Calculated properties

Compound & Space group & System & lab value & Functional & Remark & Result \\
\hline
ordered Sn0.5Ge0.5 & P-6m2 & under uniaxial strain of -3% in the [0001] direction, other dimensions fixed & - & WC & - & average DOS within approximately ±0.2 eV of the Fermi level 0.054 states/eV per atom \\
HfWTiN3 & P-3m1 & - & - & PET-OMAD-S (machine-learned potential) & - & C44 185.3 GPa; Poisson's ratio (Voigt–Reuss–Hill average) 0.337; polycrystalline longitudinal sound velocity 5.967 km/s; polycrystalline transverse sound velocity 2.961 km/s; Debye temperature ΘD from the average sound velocity 455.9 K \\
aluminum gallium telluride (AlGaTe3) & Cc & biaxially strained by +2% in the (100) plane & - & HSE06 & - & wavenumber of the lowest-lying optical phonon at the Brillouin zone centre (negative if imaginary) 36.14 cm^-1 \\
Pd-Al compound Pd7Al & Fm-3m & at the lattice parameters of Ag7Al & - & HSE06 & - & average DOS within approximately ±0.2 eV of the Fermi level 1.085 states/eV per atom \\
Nb2TiMo & C2/m & - & - & PET-MAD-S 1.6 (machine-learned potential) & - & volume per atom 17.1 Å³/atom \\
Ti-Li-Zn-Sn compound Ti6LiZn2Sn3 & C2/m & - & - & GGA-PBEsol & - & mass per unit volume 6.469 g/cm^3; average nearest-neighbor distance ⟨dNN⟩ 2.814 Å; cell length a 10.05 Å; lattice constant b 5.679 Å; unit cell dimension c 7.030 Å; angle between the a and c axes of the conventional cell 91.77 deg \\
SrCaSb & I4/mmm & at 2 GPa & - & r²SCAN & without LO-TO splitting & maximum zone-center phonon frequency (no LO-TO splitting) 225 cm^-1 \\
Nb-Pt-Cu compound NbPtCu4 & F-43m & - & - & AM05 & - & volume per atom 12.6 Å³/atom \\
Ta-Zn compound TaZn & P4/mmm & - & - & HSE06 & - & C13 117.4 GPa; C33 208.2 GPa; C44 134.8 GPa; Poisson's ratio (Voigt–Reuss–Hill average) 0.284; polycrystalline longitudinal sound velocity 4.595 km/s; polycrystalline transverse sound velocity 2.524 km/s \\
ZrTi2CuCd2 & I4/mmm & - & - & MACE-MPA-0 (machine-learned potential) & - & bulk modulus 93 GPa \\
Cd3 Hg3 S2 Se4 & P3m1 & - & - & PET-OMat-S (machine-learned potential) & - & volume per atom 29.1 Å³/atom \\
chromium phosphide (CrP2) & P63/mmc & - & - & SOGGA11 & - & ΔHf -0.46 eV/atom \\
Nb-Fe compound Nb2Fe & P-3m1 & at the lattice parameters of Nb2Ru & - & MS2 & - & average DOS within approximately ±0.2 eV of the Fermi level 0.928 states/eV per atom; spin polarization ratio near the Fermi energy 16.14 %; largest single-site spin moment (m_max) 1.506 Bohr magnetons \\
gallium thallium fluoride (GaTlF6) & R-3 & - & - & r²SCAN & - & εs 7.5 \\
WC-type ZrS & P-6m2 & +2% (10-10) biaxial strain, out-of-plane dimension fixed & - & HISS & - & elastic strain energy 16.27 meV atom⁻¹; average in-plane stress (tensile positive) 7.135 GPa \\
As1 K2 Mg2 Sb1 & P4mm & - & - & PBEsol on HSE06 bands with spin–orbit coupling & - & mean mobility of electrons over crystal directions at 300 K 287.1 cm2/V·s; ab-plane electron mobility μe at T = 300 K 304.3 cm2/V·s; electron mobility (∥ c, 300 K) 252.6 cm2/V·s; hole mobility μh at 300 K (averaged over directions) 32.36 cm2/V·s; in-plane (ab) hole mobility at 300 K 47.83 cm2/V·s; μh,c (300 K) 1.428 cm2/V·s \\
Fe-Ir-Cu compound FeIrCu2 & P4mm & - & - & r²SCAN & not the ground state & volume per atom 12.5 Å³/atom \\
LaScCu2O2Te2 & P4mm & - & - & HSE06 & - & volume per atom 18.8 Å³/atom \\
HfMoS3Te & P3m1 & at 0.5 GPa & - & r2SCAN+D3(BJ) & - & wavenumber of the lowest-lying optical phonon at the Brillouin zone centre (negative if imaginary) 24.22 cm^-1 \\
thallium mercury telluride (Tl2HgTe2) & P21/m & - & - & GGA-PBEsol & - & mass per unit volume 9.149 g/cm^3; average nearest-neighbor distance ⟨dNN⟩ 3.026 Å; cell length a 6.314 Å; lattice constant b 4.443 Å; unit cell dimension c 11.26 Å; angle between the a and c axes of the conventional cell 96.58 deg \\
WZrS2Se2 & P3m1 & on the lattice of WVS2Se2 & - & PBEsol+SOC & - & average DOS within approximately ±0.2 eV of the Fermi level 0.348 states/eV per atom \\
Sr4Sb2O & I4mm & +2.4% biaxial strain in the (001) plane, other dimensions held & - & GGA-PBEsol & without LO-TO splitting & maximum zone-center phonon frequency (no LO-TO splitting) 253 cm^-1 \\
vanadium rhodium germanide (VRhGe) & F-43m & - & - & LAK & - & ΔHf -0.45 eV/atom \\
Ba2CaCl6 & P-62m & on the lattice of Ba2SrCl6 & - & r2SCAN+D3(BJ) & - & wavenumber of the lowest-lying optical phonon at the Brillouin zone centre (negative if imaginary) 58.14 cm^-1; relative permittivity εr (electronic contribution, averaged over directions) 3.135; orientationally averaged refractive index in the long-wavelength limit 1.771; extraordinary minus ordinary refractive index -0.025 \\
Zr-Ni-Ru compound Zr4NiRu & I422 & - & - & r²SCAN & - & average DOS within approximately ±0.2 eV of the Fermi level 1.166 states/eV per atom \\
tantalum vanadium silicide (TaV2Si6) & C222 & - & - & r²SCAN & - & volume per atom 13.2 Å³/atom \\
Ru2Pt & I4/mmm & - & - & HISS & - & average DOS within approximately ±0.2 eV of the Fermi level 0.605 states/eV per atom; average Fermi velocity 7.461 10⁵ m/s \\
ordered Rb0.75Li0.25I2 & Cm & - & - & vdW-DF3-opt2 & - & volume per atom 45.2 Å³/atom \\
fluorite CdF2 & Fm-3m & - & highest zone-centre phonon = 315 cm⁻¹ (300 K, Raman scattering) & r2SCAN+D3(BJ) & without LO-TO splitting & maximum zone-center phonon frequency (no LO-TO splitting) 318 cm^-1 \\
C1 O3 Sr1 & C2/m & - & C1 O3 Sr1 (Pnma): volume = 12.84 Å³/atom (diffraction) & r2SCAN+D3(BJ) & - & volume per atom 13.4 Å³/atom \\
stannite Cu2MnSnSe4 & I-42m & -1% biaxial strain in the (001) plane & - & r²SCAN & - & strain along the (001) plane normal 1.298 % \\
LiFeF6 & R-3 & - & - & LDA & - & C44 33.09 GPa; largest single-site spin moment (m_max) 2.215 Bohr magnetons; Poisson's ratio (Voigt–Reuss–Hill average) 0.251; polycrystalline longitudinal sound velocity 4.582 km/s; polycrystalline transverse sound velocity 2.643 km/s; Debye temperature ΘD from the average sound velocity 405.3 K \\